First-principles data

r2SCAN+rVV10 gives RbMn3O6 (Cmcm) a formation energy of -2.12 eV/atom. r2SCAN0 predicts that RbMgAlF6 (F-43m) has a formation energy of -3.75 eV/atom. r2SCAN meta-GGA predicts that MgNi2O4 (Fd-3m) has a formation energy of -1.60 eV/atom. r2SCAN+rVV10 gives LaAcAg2As4 (Cmm2, No. 35) a formation energy of -0.95 eV/atom. r2SCAN+U predicts that NaMnP2O7 (C2, No. 5) has a formation energy of -2.40 eV/atom. r2SCAN meta-GGA predicts that Li2MnO2 (P4_2/nmc, No. 137) has a formation energy of -1.95 eV/atom. r2SCAN meta-GGA predicts that Heusler LiNi2Ge has a formation energy of -0.32 eV/atom. GGA-PBE gives KIrO3 (Cmcm, No. 63) a formation energy of -1.07 eV/atom. GGA-PBEsol gives CaAlSi (C2/m, No. 12) a formation energy of -0.36 eV/atom. HSE06 hybrid DFT gives Cu3TaSeS3 (R3m, No. 160) a formation energy of -0.32 eV/atom. PBE+U predicts that Ca4FeO5 (C2/m) has a formation energy of -2.84 eV/atom. HSE06 hybrid DFT predicts that Nd2CuO4-type La2PdO4 has a formation energy of -2.69 eV/atom. r2SCAN+rVV10 gives LiPbF3 (R-3, No. 148) a formation energy of -2.66 eV/atom. r2SCAN+rVV10 gives Pd3Te4 (R-3m, No. 166) a formation energy of -0.33 eV/atom. r2SCAN meta-GGA predicts that MnIn2SnP4 (I-4, No. 82) has a formation energy of -0.31 eV/atom. r2SCAN+rVV10 gives CsFeSe2 (I-4m2, No. 119) a formation energy of -0.87 eV/atom. r2SCAN+rVV10 predicts that V2TcO6Cl2 (P-3m1) has a formation energy of -2.06 eV/atom. r2SCAN+U gives Ti2I3Cl3 (P-62m) a formation energy of -1.39 eV/atom. GGA-PBE gives Y2GeI2 (P-3m1) a formation energy of -1.26 eV/atom. HSE06 hybrid DFT predicts that RbBe2F5 (P321, No. 150) has a formation energy of -3.34 eV/atom. r2SCAN+U predicts that MnV3O6 (P1, No. 1) has a formation energy of -2.40 eV/atom. GGA-PBE gives triclinic magnesium pyroborate a formation energy of -2.62 eV/atom. GGA-PBE gives AlSb (F-43m) a formation energy of -0.17 eV/atom. Experiment gives AlSb (F-43m) a formation enthalpy of -50.2 kJ/mol (cubic, 298 K). r2SCAN+rVV10 predicts that K4CrAgAs2 (Pmma, No. 51) has a formation energy of -0.38 eV/atom. GGA-PBE gives magnesium chloride (MgCl2) (Fm-3m, No. 225) a formation energy of -1.57 eV/atom. As measured, MgCl2 (R-3m) has a formation enthalpy of -641.7 kJ/mol, or -2.217 eV/atom (298 K, reviewed thermochemical data). r2SCAN meta-GGA gives PbTaSe2 (P-6m2, No. 187) a formation energy of -0.69 eV/atom. r2SCAN meta-GGA gives Ru2CuBe3 (P-3m1, No. 164) a formation energy of -0.24 eV/atom. r2SCAN meta-GGA predicts that Gd2UO4Se (R-3m, No. 166) has a formation energy of -3.46 eV/atom. r2SCAN+rVV10 gives RbMn2SbS (I4mm) a formation energy of -0.80 eV/atom. r2SCAN meta-GGA gives SrMgAl (Imm2) a formation energy of -0.15 eV/atom. GGA-PBE predicts that BC2N (R3m) has a formation energy of -0.34 eV/atom. r2SCAN meta-GGA gives Tl3SbS3 (R3m, No. 160) a formation energy of -0.43 eV/atom.